DFT results

- ReO3-type WO3: DFT-PBE lowest q = 0 optical phonon frequency ν_opt (minus sign if imaginary) -276.1 cm⁻¹
- Mg2AgCd (Fm-3m), pressurized to 8 GPa: PET-MAD-S 1.6 (machine-learned potential) lowest q = 0 optical phonon frequency ν_opt (minus sign if imaginary) 108.7 cm⁻¹
- LT-TiPtGe, -0.5% (111) biaxial strain: DFT-r2SCAN lowest q = 0 optical phonon frequency ν_opt (minus sign if imaginary) 197.5 cm⁻¹
- CdRuP2 (R3m): PET-OMat-S (machine-learned potential) lowest q = 0 optical phonon frequency ν_opt (minus sign if imaginary) 48.81 cm⁻¹
- Ta6O13 (C2/m): SevenNet-0 (machine-learned potential) lowest q = 0 optical phonon frequency ν_opt (minus sign if imaginary) -37.90 cm⁻¹
- PbGe9 (Imm2): GFN1-xTB (tight binding) lowest q = 0 optical phonon frequency ν_opt (minus sign if imaginary) 30.14 cm⁻¹
- WSeTe (P-6m2), -1.5% biaxial strain in the (0001) plane: PBE+D3(BJ) lowest q = 0 optical phonon frequency ν_opt (minus sign if imaginary) 28.09 cm⁻¹
- Li3Ru3PdO8 (R-3m): PET-OMat-S (machine-learned potential) lowest q = 0 optical phonon frequency ν_opt (minus sign if imaginary) -144.9 cm⁻¹
- trigonal Te (P3_121): DFT (LDA) lowest q = 0 optical phonon frequency ν_opt (minus sign if imaginary) 82.82 cm⁻¹
- CaAgGe (P-62m): PET-OMAD-S (machine-learned potential) lowest q = 0 optical phonon frequency ν_opt (minus sign if imaginary) 74.95 cm⁻¹
- NiSi (Pmmn), +2.4% (010) biaxial strain: SevenNet-0 (machine-learned potential) (remark: doubtful: it relaxed to a cell whose proportions differ from the given one's by over 8%) lowest q = 0 optical phonon frequency ν_opt (minus sign if imaginary) 146.0 cm⁻¹
- hexagonal La2O2S (P-3m1), +2.25% shear strain between [11-20] and [1-100]: DFT-PBE lowest q = 0 optical phonon frequency ν_opt (minus sign if imaginary) 98.90 cm⁻¹, mean electronic dielectric constant ε_∞ 5.236, polarization-averaged long-wavelength refractive index 2.288 [experimental value: unstrained La2O2S (P-3m1): electronic permittivity 4.67, refractive index 2.21]
- GeSiO4 (Cmmm): DFT-PBE lowest q = 0 optical phonon frequency ν_opt (minus sign if imaginary) 180.2 cm⁻¹
- ordered Sc0.5In0.5N (P4/mmm): DFT (LDA) lowest q = 0 optical phonon frequency ν_opt (minus sign if imaginary) 156.6 cm⁻¹
- Sc2InN3 (Immm), pressurized to 2 GPa: DFT-PBE lowest q = 0 optical phonon frequency ν_opt (minus sign if imaginary) 133.0 cm⁻¹, mean electronic dielectric constant ε_∞ 9.506, polarization-averaged long-wavelength refractive index 3.083
- ordered Hf0.5Zr0.5N (P-6m2): DFT-PBE lowest q = 0 optical phonon frequency ν_opt (minus sign if imaginary) 158.2 cm⁻¹